DFT results

| Compound | Symmetry | System | Functional | net magnetic moment μ [μB per atom] | lab value |
|---|---|---|---|---|---|
| CdMnSe2 | P3m1 | - | PBE+U | 1.25 | - |
| bcc Fe | Im-3m | - | revPBE | 2.23 | saturation moment per atom = 2.2 μB (bcc) |
| β-Co | - | - | RPBE | 1.66 | saturation moment per atom = 1.7 μB (fcc, approximate value) |
| FeNiB2 | I-4m2 | +3.6% biaxial strain in the (100) plane | WC | 0.30 | - |